Calculated properties

According to HSE06, Ga₂SiTe (space group I4̄2d) has a calculated smallest direct band-gap energy Eg,dir of 1.59 eV, a calculated band gap with SOC of 1.27 eV, a mass per unit volume of 4.71 g/cm3 and an energy above the convex hull of competing phases of 28 meV per atom.
Measurements on ScN (Fm-3m) find a smallest direct gap of 2.1 eV (rock-salt). According to r2SCAN, rock-salt ScN has a calculated smallest direct band-gap energy Eg,dir of 1.29 eV.
Experiment gives ZnTe (P63mc) a band gap of 2.3 eV (nanostructure, micro-photoluminescence of single nanowires at room temperature). At the r²SCAN+rVV10 level, wurtzite ZnTe (space group P6₃mc) shows a calculated smallest direct band-gap energy Eg,dir of 1.85 eV.
In the lab, Cu2SrO2 (I41/amd) shows a band gap of 3.3 eV (tetragonal, direct) and an optical gap of 3.3 eV (tetragonal, direct, approximate). According to HSE06, Cu₂SrO₂ (space group I4₁/amd) has a calculated smallest direct band-gap energy Eg,dir of 3.12 eV and a calculated band gap with SOC of 3.08 eV.
According to HSE06, CdZnGe2P4 (space group P21212) has a calculated smallest direct band-gap energy Eg,dir of 1.97 eV, a mass per unit volume of 4.36 g/cm3 and an energy above the convex hull of competing phases of 6 meV per atom.
According to HSE06, CsGdCdTe3 (space group Cmcm) has a calculated smallest direct band-gap energy Eg,dir of 2.31 eV.
At the HSE06 level, BiScTe3 (space group R3m) shows a calculated smallest direct band-gap energy Eg,dir of 1.44 eV and a calculated band gap with SOC of 0.00 eV.
According to HSE06, PbNa₂O₂ (space group Pbcn) has a calculated smallest direct band-gap energy Eg,dir of 3.36 eV and a calculated band gap with SOC of 3.30 eV.
At the HSE06 level, Mg₂BO₃F (space group Pnma) shows a calculated smallest direct band-gap energy Eg,dir of 6.57 eV.
At the HSE06 level, HfAgRbTe₃ (space group P2₁/m) shows a calculated smallest direct band-gap energy Eg,dir of 0.85 eV.
At the HSE06+D3 level, Sc₂CI₂ (space group R3̄m) shows a calculated smallest direct band-gap energy Eg,dir of 1.84 eV, a calculated band gap with SOC of 0.18 eV, a mass per unit volume of 5.42 g/cm3 and an energy above the convex hull of competing phases of -2 meV per atom.
At the HSE06 level, Ca2SiSe4 (space group Pnma) shows a calculated smallest direct band-gap energy Eg,dir of 3.46 eV, a mass per unit volume of 3.51 g/cm3 and an energy above the convex hull of competing phases of 1 meV per atom.
Measurements on BiO2 (C2/c) find an optical gap of 2.0 eV (at an unstated temperature). According to r²SCAN+U+rVV10, BiO₂ (space group C2/c) has a calculated smallest direct band-gap energy Eg,dir of 1.71 eV.
According to r2SCAN, Nb₆SrO₁₆ (space group Amm2) has a calculated smallest direct band-gap energy Eg,dir of 2.87 eV.
At the HSE06 level, Ge₂S₃ (space group C2/m) shows a calculated smallest direct band-gap energy Eg,dir of 2.82 eV.
According to HSE06, Pr2SiO4(CN2) (space group P-1) (remark: 4f levels left out) has a calculated smallest direct band-gap energy Eg,dir of 5.13 eV and a calculated band gap with SOC of 5.09 eV.